With r2SCAN+rVV10, we obtain for C6H12N2O4Sn in C2/c a volume per atom of 9 Å3/atom. With DFT (PBEsol), we obtain for NdCuIn3 in I4mm a volume per atom of 23 Å3/atom. With r2SCAN+D3(BJ)-ATM, we obtain for ordered RbTe0.5Se0.5S2 in P1 (-2.4% uniaxial deformation along [001]) a volume per atom of 30 Å3/atom. Measurements on unstrained BaYAgSe3 (Cmcm) find a volume of 26.36 Å³/atom (diffraction). Calculations on BaYAgSe3 in Cmcm (-2% biaxial strain in the (001) plane) with DFT (r2SCAN) yield a volume per atom of 26 Å3/atom. Calculations on Pb3ZnSe4 in P-43m with vdW-DF-C09 yield a volume per atom of 35 Å3/atom. With WC, we obtain for Pd5AuBi in P4/mmm a volume per atom of 17 Å3/atom. Calculations on In4B3P7 in Imm2 (at 6 GPa) with DFT (PBEsol) yield a volume per atom of 17 Å3/atom. Calculations on NaGeSb in P6_3mc with PET-OMAD-S (machine-learned potential) yield a volume per atom of 27 Å3/atom. With DFT (PBEsol), we obtain for CaScAu2Ge2 in P-3m1 a volume per atom of 20 Å3/atom. In experiments on C14H4S12 (P-1) at ambient pressure, the volume is 15.67 Å³/atom (292 K, diffraction). Calculations on C14H4S12 in P-1 (at 4 GPa) with r2SCAN+D3(BJ)-ATM yield a volume per atom of 13 Å3/atom. Calculations on delta-Pd2Al3 with DFT (r2SCAN) yield a volume per atom of 16 Å3/atom. Calculations on Ce2CoRuSi2 in P-4m2 with DFT (PBEsol) yield a volume per atom of 18 Å3/atom. Calculations on WNb2Co in R-3m with PET-OMat-S (machine-learned potential) yield a volume per atom of 16 Å3/atom. Calculations on TaSiC2 in Pmm2 with DFT (r2SCAN) yield a volume per atom of 12 Å3/atom. With r2SCAN+rVV10, we obtain for Ti2HgBr4 in C2/m a volume per atom of 28 Å3/atom. Calculations on K3NaAg2SbBi in Pm (ordering with Pm symmetry, 48% of pairs unlike) with hybrid DFT (HSE06) yield a volume per atom of 34 Å3/atom. When unstrained Ti6O (P-31m) is measured, the volume is 15.43 Å³/atom (diffraction). With DFT (r2SCAN), we obtain for Ti6O in P-31m (-3.6% biaxial strain in the (11-20) plane) a volume per atom of 15 Å3/atom. Experimentally, Fe3Pd (Pm-3m) has a volume of 13.91 Å³/atom (diffraction). Calculations on Fe3Pd in P2/m with rev-vdW-DF2 yield a volume per atom of 13 Å3/atom. Calculations on LaMn2Sn2 in I4/mmm with PET-OMat-S (machine-learned potential) yield a volume per atom of 24 Å3/atom. Calculations on La3CeCu2O8 in Amm2 (at 2 GPa) with DFT (PBEsol) yield a volume per atom of 13 Å3/atom. Calculations on Ga2AlAs2P in P3m1 with DFT (r2SCAN) yield a volume per atom of 22 Å3/atom. With DFT (r2SCAN), we obtain for Mg3SnSi2O8 in C2/m a volume per atom of 12 Å3/atom. With EAM (force field), we obtain for TiAl3Cu12 in Fmm2 (-1% uniaxial deformation along [100]) (remark: doubtful: it relaxed to a cell whose proportions differ from the given one's by over 8%) a volume per atom of 13 Å3/atom. With PET-MAD-S 1.6 (machine-learned potential), we obtain for Mg2Ag3PdAl4 in P1 (+2.4% uniaxial deformation along [100]) a volume per atom of 17 Å3/atom.